GW (G₀W₀@LDA) gives CuAu-ordered AlGaAs2 [P-4m2] ((110)-plane biaxial strain: +3%) a computed direct band gap of 0.831 eV.

GGA-PBE predicts that 19H-SiC ((10-10)-plane biaxial strain: -1%) has a total energy per atom referenced to zero strain of 4.059 meV per atom and a mean biaxial stress (tension positive) of -5.525 GPa.

DFT-LDA gives tetragonal Pb9TiO11 (lead titanium oxide) [P4] a computed direct band gap of 1.885 eV.

MACE-MPA-0+D3(BJ) (machine-learned potential) predicts that tetragonal CaPb2Sn3O9 (calcium lead tin oxide) [P4mm] (remark: without LO-TO splitting) has a maximum zone-center phonon frequency (no LO-TO splitting) of 721 1/cm.

optB88-vdW predicts that rock-salt HfN [Fm-3m] (remark: without LO-TO splitting) has a maximum zone-center phonon frequency (no LO-TO splitting) of 482 1/cm.

GGA-PBEsol predicts that an atomically thin sheet of ZrSe2 (zirconium selenide) (same cell size and shape as PtSe2) has a computed E_g of 0.2 eV.

DFT-LDA gives rhombohedral InGaTe2 (indium gallium telluride) [R3m] a min. optical phonon freq. at Γ (imag. as negative) of 38.25 1/cm.

GGA-PBEsol predicts that hexagonal intermetallic MgZn [P-6m2] ((0001)-plane biaxial strain: +0.75%) has an average DOS within approximately ±0.2 eV of the Fermi level of 0.297 states/eV per atom, an average Fermi velocity of 10.84 10⁵ m/s, a total energy per atom referenced to zero strain of 0.677 meV per atom and a mean biaxial stress (tension positive) of 0.596 GPa.

MACE-MPA-0 (machine-learned potential) gives tetragonal SnBi2S2Te2 [I-4m2] a min. optical phonon freq. at Γ (imag. as negative) of -176.3 1/cm.

GGA-PBEsol predicts that rhombohedral In2PSb [R-3m] (remark: without LO-TO splitting) has a maximum zone-center phonon frequency (no LO-TO splitting) of 184 1/cm.

HSE06 hybrid DFT gives cubic BN a computed direct band gap of 10.60 eV. Experimentally, BN (hexagonal (layered), P63/mmc) has a smallest direct gap of 6.42 eV (film, 300 K, photocurrent excitation spectroscopy).

GLLB-SC predicts that BaBeTe2 [R-3m] has an average electron effective mass of 0.39 m_0.